BaCaGe4O10 (space group P1) by DFT-PBEsol => average volume per atom 12.0 Å³/atom
Cd3ZnO4 (space group P-43m) by DFT-PBEsol => lowest Γ-point phonon frequency excluding acoustic modes (imaginary reported as negative) 72.80 cm^-1
LaInSe2 (space group P2_1/m) by DFT-PBEsol (remark: doubtful) => orientationally averaged electronic relative permittivity εr,∞ 13.43, n_avg (long-wavelength limit, mean over directions) 3.664
Al4PAs2Sb (space group I-42m) by WC => E_form -0.41 eV per atom
BaZnTe2O7 (space group Ama2) by BEEF-vdW => average volume per atom 15.0 Å³/atom [experimental value: volume = 14.12 Å³/atom (296 K, diffraction)]
Co2HfSi2 (space group I4/mmm) by DFT-r2SCAN => bulk resistivity at room temperature 12.3 micro-ohm cm
YHfNbO6 (space group P-31c) by vdW-DF3-opt1 (remark: without LO-TO splitting) => maximum zone-center phonon frequency (no LO-TO splitting) 716 cm^-1
TiNiSi4 (space group R-3m), +1.5% uniaxial strain along [11-20], other dimensions held by DFT-r2SCAN => lowest Γ-point phonon frequency excluding acoustic modes (imaginary reported as negative) 144.2 cm^-1
Ti3WSSe7 (space group Pm) by r²SCAN+rVV10 => average DOS within approximately ±0.4 eV of the Fermi level 0.420 states/eV per atom
InAl4SbAs4 (space group Imm2), (001)-plane biaxial strain: +1% by DFT-r2SCAN => elastic strain energy 1.592 meV/atom, average in-plane normal stress (+ tensile, − compressive) 1.002 GPa
Ti3Cu (space group P4/mmm) by DFT-PBEsol (remark: doubtful) => average Fermi velocity 2.163 10⁵ m/s
InGa3BSb5 (space group R3m) by MACE-MPA-0 (machine-learned potential) => G_Hill 21.34 GPa, VRH Young's modulus 55.92 GPa, second-order elastic constant C11 78.69 GPa, second-order elastic constant C12 32.94 GPa, second-order elastic constant C13 29.71 GPa, second-order elastic constant C33 101.0 GPa